DFT results

Q: What does r2SCAN give for Mo6C5(110) surface (space group C2/m) (slab thickness = 4.4 Å)?
A: The work function Φ is 3.9 eV.

Q: What does HSE06@PBE give for the point defect Se_{S}[0] in Ga4Se3S (space group P3m1) (32 atoms per supercell)?
A: The calculated width of the largest electronic gap close to EF is 1.691 eV and the calculated E_LUMO − E_HOMO is 1.691 eV.

Q: What does LDA give for a neutral P vacancy (site 1 of 2) in Ga4NP3 (space group P-4m2) (32-atom cell, from the pure elements) (remark: doubtful: it includes the strain energy of another functional's geometry)?
A: The defect formation enthalpy ΔHf is 3.0 eV.

Q: What does MACE-MPA-0 (machine-learned potential) give for Y3NbO7 (space group Cmcm)?
A: The θD from the mean sound velocity is 556.1 K.

Q: What does PET-OMat-S (machine-learned potential) give for rhombohedral Sb (space group R-3m)?
A: The V/N is 32 Å^3/atom.
In the lab, it shows a volume of 30.20 Å³/atom (diffraction).

Q: What does PET-OMAD-S (machine-learned potential) give for the point defect v_{Ta}[0] in Zr2TaCo2Si3 (space group Cmc2_1) (48-atom cell, μi = μi(pure element))?
A: The defect formation enthalpy ΔHf is 3.1 eV.

Q: What does SevenNet-0+D3(BJ) (machine-learned potential) give for Si2GeO6 (space group C222)?
A: The V/N is 15 Å^3/atom.

Task: estimate the HSE06@PBE result for SrCa2F6(110) surface (space group Immm) (slab thickness = 9.8 Å).
Answer: calculated bandgap energy 8.5 eV